First-principles data

LuIn₂Ga (P4/mmm, no. 123)
functional: SevenNet-0 (machine-learned potential)
volume: 22.7 Å³ per atom

L12 LaSn3 (Pm-3m)
functional: DFT-PBE
volume: 28.0 Å³ per atom
measured: volume = 27.34 Å³/atom (diffraction)

K₃TaO₈ (I4̄2m, no. 121), (001) biaxial strain, ε = -1.6%
functional: DFT-PBEsol
volume: 14.7 Å³ per atom

KSn2AsBr2 (P-6m2)
functional: DFT (r2SCAN)
volume: 31.1 Å³ per atom

TiPt₃Si₃Ge (Pm, no. 6), +1% [010] uniaxial strain
functional: PET-MAD-S 1.6 (machine-learned potential)
volume: 15.6 Å³ per atom

L12 LaPb₃ (Pm3̄m, no. 221), (001) biaxial strain, ε = +1%
functional: PET-OMAD-S (machine-learned potential)
volume: 29.6 Å³ per atom
measured: unstrained LaPb3 (Pm-3m): volume = 30.16 Å³/atom (diffraction)

Hf₃Nb₂N₅ (R3̄m, no. 166), -0.5% [11̄00] uniaxial strain
functional: PET-OMat-S (machine-learned potential)
volume: 11.4 Å³ per atom

ZrTaCN (R3m)
functional: r2SCAN+rVV10
volume: 11.6 Å³ per atom

Zr₂Ti₂NbN₅ (C2/m, no. 12)
functional: DFT-PBEsol
volume: 10.6 Å³ per atom

In₆AlN₂As₅ (Cm, no. 8)
functional: DFT-PBE
volume: 24.7 Å³ per atom

Co₂₁B₆Ge₂ (Fm3̄m, no. 225)
functional: DFT-PBE
volume: 9.8 Å³ per atom

Pd2Si (Fm-3m)
functional: DFT-PBEsol
volume: 15.1 Å³ per atom
measured: Pd2Si (P-62m): volume = 13.94 Å³/atom (diffraction)

AuBiTeSe (R3m, no. 160)
functional: DFT-PBEsol
volume: 25.4 Å³ per atom

ZnNSe3 (C2/m)
functional: PBE+D3(BJ)
volume: 19.4 Å³ per atom

CdSnSeTe (R3m, no. 160)
functional: PET-OMat-S (machine-learned potential)
volume: 28.6 Å³ per atom

cubic perovskite SrTaO₃
functional: MACE-MPA-0 (machine-learned potential)
volume: 13.4 Å³ per atom

ScGaS₃ (R3c, no. 161)
functional: DFT-PBE
volume: 20.3 Å³ per atom

SnSiO₄ (P2₁/c, no. 14), at a pressure of 7.5 GPa
functional: rigid-ion Morse (force field)
volume: 9.8 Å³ per atom

HfZrGe2O8 (Pmm2), at 7.5 GPa
functional: DFT-PBEsol
volume: 10.0 Å³ per atom

Co₆PbSb (P4/mmm, no. 123)
functional: DFT-PBE
volume: 13.2 Å³ per atom

Fe₃Co (Cmmm, no. 65), -0.8% [100] uniaxial strain
functional: MEAM (force field)
volume: 11.5 Å³ per atom

AlNb₃ (R3̄m, no. 166)
functional: DFT-PBEsol
volume: 17.0 Å³ per atom

Eu2AgCuP2 (P-6m2)
functional: MACE-MPA-0 (machine-learned potential)
volume: 21.1 Å³ per atom

γ-CuCl, (110) biaxial strain, ε = -0.75%
functional: DFT-PBEsol
volume: 18.9 Å³ per atom
measured: unstrained CuCl (F-43m): volume = 19.90 Å³/atom (diffraction)